Calculated properties

According to WC, rutile VO2 (No. 136) has a magnetic moment of 0.33 μB per atom. According to LDA, Ca2MgH6 (P-3m1) has a volume per atom of 9.7 A^3/atom. At the PBEsol level, orthorhombic Y2AuZn (No. 51) shows a DOS near EF (about ±0.4 eV) of 0.762 states/eV per atom. At the LDA level, hexagonal BaAuAs (No. 194) shows a calculated band gap of 0.00 eV. According to r2SCAN, L12 TiPd3 has an E_form of -0.66 eV atom⁻¹. As measured, TiPd3 (P63/mmc) has a formation enthalpy of -260 kJ/mol (powder, direct synthesis calorimetry). According to AM05, monoclinic Fe3CuBi2Sb2Te4 (No. 6) (1 + 1 superlattice) (remark: not the ground state; doubtful: it includes the strain energy of another functional's geometry) has an E_form of 0.30 eV atom⁻¹. At the r2SCAN level, Re2AlGaSi2 (P21/m) (2 + 2 superlattice) (remark: doubtful) shows an orientationally averaged effective hole mass (harmonic average) of 0.250 m_0. At the MACE-MPA-0 (machine-learned potential) level, rhombohedral CuAgAl2O4 (No. 166) (2 + 2 superlattice) shows an E_form of -2.15 eV atom⁻¹.